Simulation summary

G0W0 from r2SCAN gives BaHf(BO3)2 in R-3 a least direct gap by G0W0 from r2SCAN of 7.75 eV and an excess of the least direct gap over the band gap by G0W0 from r2SCAN of 0.00 eV.
r²SCAN gives the (211) surface plane of Nb$_{4}$PtSiSb$_{2}$ in I4/mcm, No. 140 a surface energy of 1.30 J/m2.
r²SCAN predicts that La$_{2}$Rh$_{5}$B$_{4}$ in Fmmm, No. 69 has a volume of 14.3 Å³/atom. Experiment gives La2Rh5B4 (Fmmm) a volume of 14.17 Å³/atom (diffraction).
r2SCAN+rVV10 gives RbBaInTe$_{3}$ in Cmcm, No. 63 a density of 4.80 g/cm³, an energy above competing phases of 59 meV/atom and a cohesive energy of 3.44 eV/atom.
r²SCAN gives NbRuB in Pmma a density of 9.33 g/cm³, an energy above competing phases of 9 meV/atom, a cohesive energy of 6.93 eV/atom and a states at Fermi level of 0.52 per eV per atom.
r²SCAN gives the (100) surface plane of HfSi$_{2}$ in Cmmm, No. 65 a work function of 4.33 eV. When HfSi2 (Cmcm) is measured, the work function is 4.51 eV (298 K).
r²SCAN predicts that LiAlW$_{2}$O$_{8}$ in C2/c, No. 15 has a calculated least direct gap of 3.78 eV.
r2SCAN+rVV10 gives Nd$_{2}$Te$_{5}$ in Cmcm, No. 63 a density of 7.06 g/cm³, an energy above competing phases of 2 meV/atom and a states at Fermi level of 0.18 per eV per atom.
RPBE gives the (101) surface plane of ThTcSi in Pnma, No. 62 (remark: on (101), nearest to Tc) a barrier to splitting gaseous N2 in RPBE of 0.02 eV, a barrier to splitting adsorbed N2 in RPBE of 0.91 eV, a transition-state energy for splitting N2 in RPBE of 0.02 eV and an energy of N2's fragments side by side in RPBE of -0.98 eV.
HSE gives NaGe2N3 in Cmc21 a calculated band gap of 0.77 eV.
HSE predicts that ZrSnO$_{4}$ in Cmmm, No. 65 has a calculated band gap of 3.89 eV.
r²SCAN gives La$_{6}$Mg$_{22}$Al in Fm-3m, No. 225 a density of 3.03 g/cm³, an energy above competing phases of 49 meV/atom, a cohesive energy of 2.34 eV/atom and a states at Fermi level of 0.84 per eV per atom.